Simulation summary

PBE predicts that La2AlTaO7 in #65 has a volume of 14.7 Å³/atom.
PBEsol predicts that Fe3Mn in #221 (remark: doubtful) has a bulk modulus of 319 GPa.
PBE gives Ag9InSnSb in #99 a lattice constant a of 4.237 Å, a lattice constant c of 12.97 Å, a density of 9.453 g/cm³ and a mean distance to the nearest neighbour of 2.995 Å.
PW91 predicts that FeCoPd2 in #225 has a net moment of 1.39 μB/atom.
PBE0 gives ZrPtSe4 in #10 (under uniaxial strain of +1.5% in the [100] direction) a calculated band gap of 0.97 eV.
PET-OMat-S+D3(BJ) (machine-learned potential) predicts that OsSe2 in Pnnm (on the lattice of FeSe2) has a shear modulus (Hill average) of 100.6 GPa and a Young's modulus (Hill average) of 271.0 GPa.
CHGNet 0.3.0 (machine-learned potential) gives Co3Ni3PdZn in #99 ((110) in-plane biaxial strain of -1%) a volume of 11.8 Å³/atom.
LDA gives SrPbHf2O6 in #123 (remark: doubtful) a hole mass (harmonic mean over directions) of 1.508 m_e.
In the lab, GeTe (Fm-3m) shows a volume of 26.81 Å³/atom (diffraction). r2SCAN gives rocksalt germanium telluride a volume of 26.4 Å³/atom.
In the lab, TiO2 (phase not stated) shows a transverse speed of sound of 5.13 km/s (298 K). In the lab, TiO2 (rutile, P42/mnm) shows a Poisson's ratio of 0.278, a longitudinal speed of sound of 9.2 km/s (polycrystal) and a Debye temperature of 780.1 K (298 K, from elastic constants, Hill average of single-crystal elastic constants, ultrasonic pulse). MACE-MPA-0 (machine-learned potential) predicts that titanium dioxide (TiO2) in #154 has an elastic constant C44 of 15.57 GPa, a Poisson's ratio (Hill average) of 0.300, a longitudinal speed of sound in a polycrystal of 4.964 km/s, a transverse speed of sound in a polycrystal of 2.653 km/s and an elastic Debye temperature of 326.6 K.
PBEsol predicts that RuCS in Pmn21 (-3.6% biaxial strain in the (100) plane) has a density of states within about 0.2 eV of the Fermi level of 0.306 states/eV per atom.
PET-OMAD-S (machine-learned potential) predicts that ZnZr2NiIn in #65 has a volume of 17.7 Å³/atom.
r2SCAN predicts that Zr3TiO8 in #25 has a volume of 11.0 Å³/atom.
When Sb2SeTe2 (R-3m) is measured, the bulk modulus is 44 GPa (powder, high-pressure X-ray diffraction). PBE+D3(BJ) gives Sb2SeTe2 in R3m a bulk modulus of 42 GPa.
rev-vdW-DF2 gives PtSe2 in P-3m1 (on the lattice of SnSe2) a calculated smallest direct gap of 0.562 eV.
Measurements on unstrained K2HgO2 (I4/mmm) find a volume of 21.47 Å³/atom (diffraction). PBEsol predicts that K2HgO2 in #139 (under uniaxial strain of -0.5% in the [110] direction) has a volume of 21.1 Å³/atom.
MACE-MPA-0+D3(BJ) (machine-learned potential) predicts that SnCSi2O8 in P3 (remark: without LO-TO splitting) has a top optical phonon of 1144 cm-1.
SevenNet-l3i5 (machine-learned potential) gives bismuth nickelate (BiNiO3) in #161 (remark: doubtful: it relaxed to a cell whose proportions differ from the given one's by over 8%) a volume of 12.8 Å³/atom.
In experiments on CuAlO2 (R-3m), the electronic permittivity is 5.1 (single crystal, in the basal plane, fit to refractive-index dispersion from interference fringes). r2SCAN predicts that 3R-cuprous aluminate has a mean electronic relative permittivity of 5.229, a long-wavelength refractive index (mean over directions) of 2.287 and a birefringence (extraordinary less ordinary index) of -0.358.
rev-vdW-DF2 gives TaTiRu2Co2 in #44 ((010) in-plane biaxial strain of -4.5%) a density of states within about 0.2 eV of the Fermi level of 1.257 states/eV per atom, an energy relative to the unstrained cell of 75.14 meV/atom and a mean in-plane stress, positive in tension of -20.33 GPa.
Measurements on ScN (Fm-3m) find a Debye temperature of 721 K. AM05 predicts that rocksalt scandium nitride has a Poisson's ratio (Hill average) of 0.185, a longitudinal speed of sound in a polycrystal of 9.906 km/s, a transverse speed of sound in a polycrystal of 6.160 km/s and an elastic Debye temperature of 904.1 K.
PBE gives Sr4As2O in #139 a hole mass (harmonic mean over directions) of 0.351 m_e.
PBEsol predicts that YScAuGa in #215 has a volume of 20.5 Å³/atom.
PBEsol gives Cd5SeTe4 in #160 ((0001) in-plane biaxial strain of -2.4%) a lattice constant a of 4.429 Å, a lattice constant c of 56.63 Å, a density of 5.962 g/cm³, a mean distance to the nearest neighbour of 2.734 Å, a shortest distance from Cd to its first shell of neighbours of 2.630 Å and a longest distance from Cd to its first shell of neighbours of 2.808 Å.